MoReS4 in Cm, no. 8, 2D sheet, 2 layers by optB86b-vdW -> work function 4.58 eV
rutile vanadium(IV) oxide by AM05 -> net moment 0.33 μB/atom
Mg3ZnI8 in P-3m1 by rev-vdW-DF2 -> elastic constant C33 22.99 GPa, elastic constant C44 5.65 GPa, highest zone-centre vibration of the computed cell 255.9 cm⁻¹, energy of mixing from MgI2 and ZnI2 in the P-3m1 structure 3.459 meV/atom, Poisson's ratio (Hill average) 0.266
In4Ga2As3P3 in P1 by WC (remark: doubtful: it includes the strain energy of another functional's geometry) -> energy of formation -0.24 eV/atom
CaIrS2O in Cmcm, no. 63 by DFT-PBE -> density 6.240 g/cm³, mean distance to the nearest neighbour 2.277 Å, lattice constant a 3.631 Å, lattice constant b 11.36 Å, lattice constant c 8.060 Å, mean distance from O to its 2 nearest neighbours 2.194 Å
Sr2TiNbO6 in I4/m, no. 87, Sc(Sr) defect, 1 in 6 by SCAN -> density of states within about 0.4 eV of the Fermi level 0.313 states/eV per atom
(100)-oriented LaPt2GeSi surface in P4/nmm, no. 129, 4.4 Å film by DFT-PBE -> surface energy 1.14 J/m2
Sr2FeCoO6 in Fm-3m, no. 225, neutral Fe(Co) defect, 40-atom cell, from the pure elements by DFT (LDA) -> defect formation energy -1.42 eV
RuIr3O8 in Cmmm, no. 65, neutral V(O) defect (site 2 of 3), 24-atom cell by DFT-PBE -> mean outward shift of the defect site's first shell of neighbours -0.135 Å, largest shift of a host atom 0.223 Å
(001)-oriented ZnTi4As4Se surface in I4/mmm, no. 139, 7.6 Å film by rev-vdW-DF2 (remark: doubtful: it includes the strain energy of another functional's geometry) -> surface energy 0.74 J/m2
(11-20)-oriented Sn3SeTe2 surface in P-3m1, no. 164, 8.9 Å film by DFT-PBEsol (remark: doubtful: it includes the strain energy of another functional's geometry) -> surface energy 0.39 J/m2
Hg4TeSO8 in P2, no. 3 by rev-vdW-DF2 -> mean electron mass 0.33 m_e
(010)-oriented TiGeO4 surface in Cmmm, no. 65, 12.9 Å film by PW91 -> calculated smallest direct gap 1.337 eV
ordered In0.5Al1.5O3 in Cm, no. 8 by DFT-PBE -> lattice constant a 12.40 Å, lattice constant b 3.070 Å, lattice constant c 5.865 Å, density 4.450 g/cm³, mean distance to the nearest neighbour 1.834 Å, mean distance from Al to its 4 nearest neighbours 1.846 Å
(010)-oriented ordered Hf0.5Ti0.5Si surface in P21/m, no. 11, 7.4 Å film by DFT-PBEsol -> density of states within about 0.2 eV of the Fermi level 0.618 states/eV per atom
ordered ZrSe1.5S0.5 in Cm, no. 8, 2D sheet, 1 layer by PET-OMAD-S+D3(BJ) (machine-learned potential) -> cleavage energy 0.73 J/m2
AuHO2 in Pmn21, no. 31, 2D sheet, 2 layers by HSE06@PBE -> calculated band gap 2.97 eV
(11-20)-oriented InAlO3 surface in R3m, no. 160, 9.7 Å film by DFT-r2SCAN -> mean distance to the nearest neighbour 1.892 Å, distance between the film's outermost nuclei 8.623 Å, shortest distance between two atoms 1.717 Å
TiSnS3Se in P3m1, no. 156 by DFT-HSE06 -> calculated widest gap near the Fermi level 0.680 eV, calculated gap between filled and empty levels 0.680 eV
Ga2Al2SiO8 in Cm, no. 8 by DFT-PBE -> mean distance from Ga to its 4 nearest neighbours 1.905 Å
HfTiC2 in P4/mmm, neutral Ti vacancy, 32-atom cell, from the pure elements by DFT-PBEsol -> defect formation energy 8.73 eV
stishovite (silicon(IV) oxide) by DFT-PBEsol -> lattice constant a 4.210 Å, lattice constant c 2.693 Å, density 4.181 g/cm³, mean distance to the nearest neighbour 1.774 Å, shortest distance between two atoms 1.774 Å; vs experiment: a = 4.177, c = 2.665 Å (rutile, 300 K), density 4.28 g/cm³ (stishovite, 298 K, crystallographic)
beta-gallium monosulfide, 2D sheet, 1 layer by r2SCAN+D3(BJ) -> calculated smallest direct gap 3.296 eV; vs experiment: bulk GaS (P63/mmc): smallest direct gap 2.92 eV (modulated reflectance at room temperature)
PbCl2-type ThS2 in Pnma, (001) surface, 12.8 Å film by DFT-PBEsol -> mean distance to the nearest neighbour 2.761 Å, distance between the film's outermost nuclei 11.52 Å, shortest distance between two atoms 2.715 Å